DFT results

mBEEF run on wolframite-type nickel(II) molybdate (remark: not the ground state) finished: largest atomic spin magnetic moment = 1.643 μB [measured: NiMoO4 (C2/m): ordered moment 1.62 μB (for Ni, 1.5 K, neutron powder diffraction)]
r2SCAN meta-GGA run on LiH2AsOF6 (Imma), neutral F vacancy (site 1 of 2), 44-atom cell (remark: doubtful: differences from other cells or methods may come from unequal k-meshes, smearings or other settings) finished: largest atomic spin magnetic moment = 0.175 μB
LDA+U run on rhombohedral scandium gallium chromium oxide ScGa2CrO6 (R3, no. 146) finished: largest atomic spin magnetic moment = 2.829 μB
DFT (PBEsol) run on rhombohedral palladium nickel fluoride PdNiF6 (11-20) (R-3, no. 148), t_film = 9.8 Å finished: largest atomic spin magnetic moment = 1.562 μB
N12 run on tetragonal lithium calcium uranium fluoride LiCaUF8 (I-4, no. 82) finished: largest atomic spin magnetic moment = 1.015 μB
r2SCAN meta-GGA run on monoclinic magnesium copper manganese oxide MgCuMn3O8 (C2/m, no. 12), vanadium at the Mn position (site 1 of 2), 1/6 substitution finished: largest atomic spin magnetic moment = 3.720 μB
DD-RSH-CAM run on tetragonal GeSi7 (P-4m2, no. 115), neutral missing Ge atom, 64-atom simulation cell finished: largest atomic spin magnetic moment = 0.000 μB
r²SCAN+rVV10 run on rhombohedral CoLa2Ba2Te2O12 (R-3, no. 148) finished: largest atomic spin magnetic moment = 2.634 μB [measured: ordered moment 0.63 μB (for Co, 1.6 K, powder neutron diffraction)]